{"formula": "Na4SiGeO6", "sg": "Cm, no. 8", "xc": "SevenNet-l3i5 (machine-learned potential)", "compression modulus [GPa]": 58}
{"formula": "Ge7Si5", "sg": "P3m1, no. 156", "xc": "MACE-MPA-0 (machine-learned potential)", "compression modulus [GPa]": 79}
{"formula": "Co2Sb", "sg": "P4/nmm", "xc": "PBEsol", "compression modulus [GPa]": 137}
{"formula": "CaCd3C4O12", "sg": "P-1, no. 2", "xc": "MACE-MPA-0 (machine-learned potential)", "compression modulus [GPa]": 79}
{"formula": "SnGeO4", "sg": "Cmmm", "xc": "PBEsol", "compression modulus [GPa]": 211}
{"formula": "Be10HfZr", "sg": "P6/mmm, no. 191", "xc": "PET-OMAD-S (machine-learned potential)", "compression modulus [GPa]": 113}
{"formula": "CdHgZnTe3", "sg": "Imm2, no. 44", "xc": "PET-MAD-S 1.6 (machine-learned potential)", "compression modulus [GPa]": 41}
{"formula": "VCoSi", "sg": "F-43m, no. 216", "xc": "SevenNet-l3i5 (machine-learned potential)", "compression modulus [GPa]": 222}
{"formula": "Ti2NbVO8", "sg": "Cmm2", "xc": "SevenNet-l3i5 (machine-learned potential)", "compression modulus [GPa]": 196}
{"formula": "SnGeSi4O12", "sg": "C2, no. 5", "xc": "SevenNet-l3i5 (machine-learned potential)", "compression modulus [GPa]": 33}
{"formula": "Ga2PAs", "sg": "Pmn2_1, no. 31", "xc": "PBEsol", "compression modulus [GPa]": 77}
{"formula": "In2GaAl3P6", "sg": "Cm", "xc": "PET-OMat-S (machine-learned potential)", "compression modulus [GPa]": 72}
{"formula": "CoZn4O5", "sg": "Immm, no. 71", "xc": "rigid-ion Morse (force field)", "compression modulus [GPa]": 184}
{"formula": "In4S5Se", "sg": "C2, no. 5", "xc": "SevenNet-l3i5 (machine-learned potential)", "compression modulus [GPa]": 68}
{"formula": "Ga7AlSbP2As5", "sg": "Pm", "xc": "PET-MAD-S 1.6 (machine-learned potential)", "compression modulus [GPa]": 65}
{"formula": "CsRbNa4B2O6", "sg": "Pmm2, no. 25", "xc": "MACE-MPA-0 (machine-learned potential)", "compression modulus [GPa]": 43}
{"formula": "Si5C3", "sg": "P-43m", "xc": "LDA", "compression modulus [GPa]": 170}
{"formula": "TaNb", "sg": "Pm-3m, no. 221", "xc": "PET-OMAD-S (machine-learned potential)", "compression modulus [GPa]": 160}
{"formula": "InGaAl4P6", "sg": "C222", "xc": "GFN1-xTB (tight binding)", "compression modulus [GPa]": 71}
{"formula": "ZrTiP2Cl2", "sg": "Pm, no. 6", "xc": "rVV10", "compression modulus [GPa]": 33}
{"formula": "InGa2P2As", "sg": "Imm2, no. 44", "xc": "PBE", "compression modulus [GPa]": 65}
{"formula": "InN", "sg": "F-43m", "xc": "PBE", "remark": "doubtful", "compression modulus [GPa]": 121, "measured": "InN (P63mc): bulk modulus = 125.5 GPa (powder, x-ray diffraction in a diamond-anvil cell)"}
{"formula": "Mg6TeSe5", "sg": "P31m, no. 157", "xc": "PBEsol", "compression modulus [GPa]": 46}
{"formula": "zinc-blende SiGe", "sg": "F-43m, no. 216", "xc": "Tersoff (force field)", "compression modulus [GPa]": 86}
{"formula": "CsRbH2", "sg": "R-3m, no. 166", "xc": "MACE-MPA-0 (machine-learned potential)", "compression modulus [GPa]": 15}
{"formula": "TiNbSi2", "sg": "Immm, no. 71", "xc": "SevenNet-l3i5 (machine-learned potential)", "compression modulus [GPa]": 146}
{"formula": "InAlPSb", "sg": "P3m1, no. 156", "xc": "PBEsol", "compression modulus [GPa]": 53}
{"formula": "rock-salt zirconium carbide", "xc": "MACE-MPA-0 (machine-learned potential)", "compression modulus [GPa]": 277, "measured": "bulk modulus = 214.2 GPa (NaCl type (B1), 298 K, sample density 6.118 g/cm3)"}
{"formula": "W2Cr2PN3", "sg": "P3m1, no. 156", "xc": "PET-OMat-S (machine-learned potential)", "compression modulus [GPa]": 237}
{"formula": "HfGeSi2N4O2", "sg": "P1, no. 1", "xc": "MACE-MPA-0 (machine-learned potential)", "compression modulus [GPa]": 91}
{"formula": "In2Ga3As3N2", "sg": "C2, no. 5", "xc": "PBEsol", "compression modulus [GPa]": 90}
{"formula": "Ba4Cl3F5", "sg": "Pm, no. 6", "xc": "PBEsol", "compression modulus [GPa]": 37}